Relaxed structures from a DFT study of Cu on Ge's site in GeSe (Pnma)

They can include metastable forms and reference structures, such as a clean host or a free molecule. Learned potentials proposed many of the starting structures, and made any amorphous part.

A periodic cell (CuGe23Se24, charge -3), relaxed in r2SCAN+rVV10 with forces of up to 0.19 eV/Å left:
48
Lattice="0 -3.7969 -9.0978 0 -11.3908 0 -10.9665 0 -4.5489" pbc="T T T"
Ge -9.805 -10.412 -13.032
Ge -9.789 -6.609 -13.036
Cu -10.514 -14.238 -12.672
Se -9.438 -12.289 -11.399
Se -9.297 -8.504 -11.363
Se -9.418 -4.737 -11.397
Ge -6.952 -12.284 -11.011
Ge -6.925 -4.645 -11.027
Ge -6.781 -8.473 -10.874
Se -7.134 -2.787 -9.291
Se -7.05 -10.41 -9.212
Se -7.028 -6.545 -9.217
Se -3.367 -12.47 -9.055
Se -3.755 -8.609 -9.077
Se -3.348 -4.721 -9.01
Ge -9.544 -10.399 -8.784
Ge -9.53 -6.585 -8.822
Ge -9.598 -2.793 -8.722
Ge -3.992 -10.601 -7.462
Ge -3.985 -6.622 -7.426
Ge -4.023 -2.894 -7.409
Se -9.298 -12.295 -7.052
Se -9.285 -8.489 -7.073
Se -9.348 -4.703 -7.037
Se -1.614 -10.476 -6.657
Se -1.636 -6.686 -6.62
Se -1.677 -2.924 -6.453
Ge -6.926 -4.686 -6.292
Ge -6.878 -12.169 -6.197
Ge -6.883 -8.571 -6.235
Ge -1.438 -8.563 -4.95
Ge -1.388 -12.373 -4.909
Se -7.65 -10.381 -4.655
Se -7.326 -6.605 -4.651
Se -4.054 -4.84 -4.609
Ge -1.518 -4.822 -4.575
Se -7.304 -2.774 -4.631
Se -3.887 -12.346 -4.471
Se -3.934 -8.658 -4.47
Ge -4.198 -2.949 -2.867
Ge -4.221 -6.712 -2.838
Ge -4.059 -10.522 -2.681
Se -1.502 -10.456 -2.37
Se -1.769 -6.699 -2.382
Se -1.75 -2.943 -2.43
Ge -1.356 -4.804 -0.783
Ge -0.737 -8.954 -0.483
Ge -0.709 -0.602 -0.504
